r²SCAN gives Li2ScMnSe4 (space group P2/m, monoclinic) a volume of 19.8 Å³ per atom.
r²SCAN gives La4YLiS8 (space group I-4, tetragonal) a volume of 23.1 Å³ per atom.
MACE-MPA-0 (machine-learned potential) gives WCrN (space group P4/nmm, tetragonal) a volume of 10.9 Å³ per atom.
PET-OMat-S (machine-learned potential) predicts that Pd2AuAl (space group P4/mmm, tetragonal) has a volume of 15.5 Å³ per atom.
r2SCAN+rVV10 gives VCrB2 (space group Amm2) (at 5 GPa) a volume of 8.4 Å³ per atom.
Measurements on unstrained SrSe (Fm-3m) find a volume of 30.23 Å³/atom (diffraction). PET-MAD-S 1.6 (machine-learned potential) gives rock-salt SrSe (space group Fm-3m) (-1.2% biaxial strain in the (001) plane) a volume of 30.2 Å³ per atom.
r²SCAN predicts that La5NaS8 (space group I-4, tetragonal) has a volume of 24.0 Å³ per atom.
r2SCAN+D3(BJ)-ATM predicts that PdIrGe (space group P63mc, hexagonal) has a volume of 15.1 Å³ per atom.
GGA-PBEsol gives MgScTi (space group P4/nmm, tetragonal) a volume of 20.5 Å³ per atom.
HSE06 predicts that Li2LaInO4 (space group I-42m, tetragonal) has a volume of 12.5 Å³ per atom.
As measured, NaAlI4 (Pnma) has a volume of 41.29 Å³/atom (diffraction). GGA-PBEsol gives NaAlI4 (space group I-4, tetragonal) a volume of 45.3 Å³ per atom.
GGA-PBEsol gives V6RhNi (space group Pm-3, cubic) a volume of 12.7 Å³ per atom.
PET-OMat-S+D3(BJ) (machine-learned potential) gives Sc5InYN7 (space group R3m, rhombohedral) a volume of 11.9 Å³ per atom.
TM gives Sr2CdSe3 (space group Immm, orthorhombic) a volume of 27.8 Å³ per atom.
In the lab, unstrained ZrMo2O8 (Pmn21) shows a volume of 17.87 Å³/atom (diffraction). GGA-PBEsol gives orthorhombic ZrMo2O8 (+0.8% biaxial strain in the (001) plane) a volume of 18.2 Å³ per atom.
optB86b-vdW gives ScInAl2N4 (space group P2/m) (+2% biaxial strain in the (001) plane) a volume of 10.5 Å³ per atom.